Simulation summary

crystal & space group & case & method & remark & result & observed \\
\hline
NaFeAs (sodium iron arsenide) & P4/nmm, no. 129 & - & DFT-PBE & doubtful & volume 17.7 A^3/atom & - \\
BaHfO$_{6}$SrZr & Pmmm, no. 47 & +1% uniaxial deformation along [001], cell otherwise fixed & DFT (LDA) & doubtful & hole effective mass (harmonic mean over directions) 1.206 m0 & - \\
Br$_{2}$SeSi & C2/m, no. 12 & - & rVV10 & - & volume 27.0 A^3/atom & - \\
MoS$_{2}$Se$_{2}$W & P3m1, no. 156 & -4.5% biaxial strain parallel to (0001) & PBE+D3(BJ) & - & E$_{strain}$ 66.65 meV per atom; half-trace of the in-plane stress tensor (compression negative) -13.89 GPa & - \\
GaIn$_{2}$PSb$_{2}$ & I$\bar{4}$m2, no. 119 & - & DFT-PBEsol & - & G$_{H}$ 26.58 GPa; E$_{Hill}$ 68.15 GPa; C$_{11}$ 92.17 GPa; C$_{12}$ 24.25 GPa; C$_{13}$ 39.78 GPa; C$_{33}$ 77.08 GPa & - \\
Pt4GeSi3 & Cmc21 & +0.5% biaxial strain in the (001) plane & DFT-PBEsol & - & density of states within about 0.4 eV of the Fermi energy 0.259 states/eV per atom; E$_{strain}$ 0.598 meV per atom; half-trace of the in-plane stress tensor (compression negative) 1.389 GPa & - \\
zircon-type ScPO4 & I41/amd & +2% biaxial strain in the (001) plane, other dimensions held & DFT-PBE & without LO-TO splitting & maximum zone-center phonon frequency (no LO-TO splitting) 1005 cm^-1 & - \\
BN & Fmm2 & -1.2% biaxial strain in the (010) plane & optB88-vdW & - & E$_{strain}$ 9.238 meV per atom; half-trace of the in-plane stress tensor (compression negative) -14.25 GPa & - \\
RbKCl2 & P4/mmm, no. 123 & -2.4% uniaxial strain along [001] & DFT-PBE & - & strain averaged over the two transverse directions 0.273 % & - \\
Co$_{2}$MoSi$_{2}$V & P$\bar{4}$m2, no. 115 & - & DFT-PBE & - & lattice parameter a 3.876 Å; lattice constant c 5.487 Å; D$_{calc}$ 6.466 g cm⁻³; mean distance to the closest neighbouring atom 2.370 Å; distance from vanadium to the closest atom in its first coordination shell 2.363 Å; distance from V to its farthest first-shell neighbor 2.363 Å & - \\
Hf1 Ir1 O8 Ru2 & Pmmm & - & MACE-MPA-0 (machine-learned potential) & - & bulk modulus B 220 GPa & - \\
AlGa$_{2}$InS$_{6}$ & R3, no. 146 & - & DFT (LDA) & - & average electron effective mass 0.10 m0 & - \\
GeNi$_{3}$PdSi$_{3}$ & Pm, no. 6 & at 12 GPa & DFT-PBEsol & - & density of states within about 0.2 eV of the Fermi energy 0.307 states/eV per atom & - \\
GeO$_{4}$Si & P6$_{3}$, no. 173 & - & CHGNet 0.3.0+D3(BJ) (machine-learned potential) & - & volume 16.4 A^3/atom & - \\
FeNi7 & Cmmm & -2.4% uniaxial strain along [001] & DFT-PBEsol & - & distance from Fe to its farthest first-shell neighbor 2.460 Å; strain averaged over the two transverse directions 0.683 % & - \\
InSc4N5 & I4/m & - & WC & - & hole effective mass (harmonic mean over directions) 0.441 m0 & - \\
Hf2P & P-62m & +1.5% biaxial strain in the (0001) plane & DFT-r2SCAN & - & lattice parameter a 7.161 Å; lattice constant c 3.649 Å; D$_{calc}$ 11.93 g cm⁻³; mean distance to the closest neighbouring atom 2.694 Å; distance from phosphorus to the closest atom in its first coordination shell 2.579 Å; distance from P to its farthest first-shell neighbor 2.931 Å & - \\
ZnTe (zinc telluride) & R3m, no. 160 & - & DFT-PBEsol & - & bulk modulus B 51 GPa & ZnTe (cubic ZnS type, F-43m): bulk modulus 51 GPa (mean cation polyhedral modulus, equals crystal's by symmetry) \\
ClHNa$_{2}$ & R$\bar{3}$m, no. 166 & -1.6% biaxial strain parallel to (0001) & DFT-PBEsol & - & volume 17.9 A^3/atom & - \\
Br$_{4}$MnNi & P4/nbm, no. 125 & - & vdW-DF2 & - & enthalpy of formation -0.83 eV atom⁻¹ & - \\
8H-zinc(II) sulfide & - & +2.4% biaxial strain parallel to (0001) & Stillinger-Weber (force field) & - & volume 20.2 A^3/atom & unstrained ZnS (8-layer polytype, P63mc): volume 19.71 Å³/atom (diffraction) \\
InTe & Fm-3m & - & DFT (LDA) & - & density of states within about 0.2 eV of the Fermi energy 0.496 states/eV per atom; Fermi-surface average of v$_{F}$ 9.429 10⁵ m/s & - \\
LiGaO$_{2}$ (lithium gallium oxide) & P6$_{3}$/mmc, no. 194 & - & DFT-PBE & - & D$_{calc}$ 4.027 g cm⁻³; mean distance to the closest neighbouring atom 1.838 Å; lattice parameter a 3.032 Å; lattice constant c 11.25 Å; mean bond length between the Li site and its 2 nearest neighbours 1.772 Å & LiGaO2 (orthorhombic, point group mm2, Pna21): density 4.187 g/cm³ (single crystal) \\
K$_{2}$SeBr$_{6}$ (potassium hexabromoselenate) & Fm$\bar{3}$m, no. 225 & at 2 GPa & SCAN & doubtful & hole effective mass (harmonic mean over directions) 0.804 m0 & - \\
β-Y2Si2O7 & C2/m & -2% biaxial strain in the (100) plane & DFT-PBEsol & - & volume 12.7 A^3/atom & unstrained Y2Si2O7 (C2/m): volume 12.91 Å³/atom (100 K, diffraction) \\
WVO4 & P21/c & spins alternating (001) planes & LDA+U & - & net magnetic moment μ 0.00 μ_B/atom & - \\
AuI$_{4}$Li & P2$_{1}$/c, no. 14 & +1% biaxial strain parallel to (001) & PBE+D3(BJ) & - & E$_{strain}$ 0.593 meV per atom; half-trace of the in-plane stress tensor (compression negative) 0.316 GPa & - \\
LaZn$_{2}$ & P6/mmm, no. 191 & at 3 GPa & DFT-PBEsol & - & volumetric change -4.705 % & - \\
GeHfSiV & Cm, no. 8 & - & TPSS & doubtful & enthalpy of formation -0.33 eV atom⁻¹ & - \\
Al$_{8}$CsY & C2/m, no. 12 & - & PET-OMAD-S (machine-learned potential) & - & bulk modulus B 54 GPa & - \\
O$_{5}$SbTa & I4mm, no. 107 & at 7.5 GPa & DFT-PBE & - & lattice parameter a 5.304 Å; lattice constant c 8.864 Å; D$_{calc}$ 5.098 g cm⁻³; mean distance to the closest neighbouring atom 1.882 Å; distance from tantalum to the closest atom in its first coordination shell 1.827 Å; distance from Ta to its farthest first-shell neighbor 1.912 Å & - \\
BiVO4 & Cmmm & - & PET-MAD-S 1.6 (machine-learned potential) & - & G$_{H}$ 63.97 GPa; E$_{Hill}$ 168.9 GPa; Poisson's ratio ν$_{H}$ in the Hill approximation 0.320; longitudinal wave velocity of the polycrystalline aggregate 5.872 km/s; transverse elastic wave velocity in the polycrystal 3.019 km/s; θ$_{D}$ from elastic constants 430.6 K & - \\